MS2 run on Heusler Ni2MnSn finished: heat of formation = -0.27 eV/atom; vs experiment: formation enthalpy = -118.8 kJ/mol (298 K, direct reaction calorimetry)
revPBE run on V6O13 (hexavanadium tridecaoxide) (#12) finished: heat of formation = -2.21 eV/atom; vs experiment: formation enthalpy = -1062 kcal/mol (298 K)
BEEF-vdW run on mullite-type Bi2Ga4O9 finished: heat of formation = -1.64 eV/atom
MACE-MPA-0 (a learned potential that was trained on PBE), at its own relaxed structure and not DFT's run on berndtite (stannic sulfide) (#164) finished: heat of formation = -0.38 eV/atom; vs experiment: formation enthalpy = -154 kJ/mol (298 K)
DFT-PBE run on triclinic thallium antimony disulfide finished: heat of formation = -0.34 eV/atom
B3LYP run on diaspore (aluminum oxide hydroxide) finished: heat of formation = -2.51 eV/atom; vs experiment: formation enthalpy = -1000 kJ/mol (evaluated fit to measured solubilities and phase equilibria)
revPBE+D3 run on CsCl-type TmCd finished: heat of formation = -0.32 eV/atom
r²SCAN-L run on TlCl (thallous chloride) (#221) finished: heat of formation = -1.19 eV/atom; vs experiment: formation enthalpy = -204.1 kJ/mol (298 K)
rVV10 run on BaAl4Se7 (Pc) finished: heat of formation = -1.10 eV/atom
HSEsol run on L12 FePt3 (Pm-3m) finished: heat of formation = -0.43 eV/atom; vs experiment: formation enthalpy = -82.6 kJ/mol (give or take 0.024)
DFT-r2SCAN run on tetragonal thallium monosulfide (#140) finished: heat of formation = -0.33 eV/atom; vs experiment: formation enthalpy = -0.2732 eV/atom (298 K)
rVV10 run on CsCl-type LuIr finished: heat of formation = -0.94 eV/atom; vs experiment: formation enthalpy = -171 kJ/mol, or -0.886 eV/atom (298 K, high temperature calorimetry)
RPBE run on yttrium hypocarbide electride (#166) finished: heat of formation = -0.30 eV/atom
DFT-PBE run on Cs2Hg3I8 (#8) (remark: it relaxed far from the starting structure) finished: heat of formation = -0.73 eV/atom
r²SCAN+rVV10, corrected for spin-orbit coupling run on EuIrGe3 (#107) finished: heat of formation = -0.66 eV/atom
revPBE+D3 run on chalcostibite CuSbS2 (Pnma) finished: heat of formation = -0.27 eV/atom; vs experiment: formation enthalpy = -126.9 kJ/mol (powder, 298 K, EMF with a Cu+ solid electrolyte)
PBE0 run on CrB-type nickel monoboride finished: heat of formation = -0.23 eV/atom; vs experiment: formation enthalpy = -46 kJ/mol, or -0.2384 eV/atom (quoted from thermochemical reference data)
r²SCANh run on NaInO2 (sodium indate) (#166) finished: heat of formation = -1.88 eV/atom
r²SCANh run on iridarsenite (iridium diarsenide) (#14) finished: heat of formation = -0.62 eV/atom
optB86b-vdW run on Th3P4-type La3Te4 finished: heat of formation = -1.64 eV/atom
DFT (LDA) run on cubic FeV2O4 finished: heat of formation = -2.14 eV/atom
DFT-PBE run on szomolnokite (FeSO4·H2O) (C2/c) finished: heat of formation = -1.16 eV/atom; vs experiment: formation enthalpy = -1243.7 kJ/mol for FeSO4(H2O), or -1.4322 eV/atom (298 K)
DFT-r2SCAN run on Lu5Ge3 (#193) finished: heat of formation = -0.87 eV/atom; vs experiment: formation enthalpy = -744.8 kJ/mol (298.15 K)
rVV10 run on half-Heusler LaPdBi finished: heat of formation = -0.95 eV/atom